First-principles data

| Compound | Symmetry | System | Method | Remark | Result | lab value |
|---|---|---|---|---|---|---|
| 4H-Si | P63/mmc | - | GW (G0W0 from PBE) | - | calculated bandgap energy 1.08 eV | Si (Fd-3m): band gap 1.1 eV (bulk) |
| hexagonal NiPt | P$\bar{6}$m2 | - | DFT-PBE | - | magnetic moment 0.51 μB/atom | Ni0.5Pt0.5 (alloy, Fm-3m): saturation moment per atom 0.22 μB (average moment per atom) |
| hexagonal MoSeTe | P6$_{3}$mc | - | PBE+D3(BJ) | - | bulk modulus 53 GPa | - |
| zincblende indium mononitride | - | ε_[110] = +1.5%, uniaxial | GFN1-xTB (tight binding) | without LO-TO splitting | highest optical phonon frequency at Γ 423 cm^-1 | InN (F-43m): highest zone-centre phonon 457 cm⁻¹ (film, Raman scattering) |
| tetragonal ordered NaTa$_{0.5}$Nb$_{0.5}$O$_{3}$ | P4/mmm | - | SevenNet-l3i5 (machine-learned potential) | - | lowest zone-center optical phonon frequency (negative if imaginary) -152.8 cm^-1 | - |
| rhombohedral ScBi$_{2}$AlO$_{6}$ | R3 | (0001) in-plane biaxial strain of +3%, no out-of-plane cell relaxation | SCAN | - | strain energy 23.14 meV/atom; average in-plane normal stress (+ tensile, − compressive) 9.498 GPa | - |
| Mo4SSe7 | Cm | +1.6% uniaxial strain along [010], other dimensions held | PBE+D3(BJ) | - | mean distance to the closest neighbouring atom 2.496 angstrom; smallest first-neighbour distance of sulfur 2.401 angstrom; longest center-to-vertex distance in the S coordination polyhedron 2.419 angstrom | - |
| hexagonal Zr$_{3}$Si$_{3}$N$_{8}$ | P$\bar{6}$ | - | GLLB-SC | - | calculated bandgap energy 4.02 eV | - |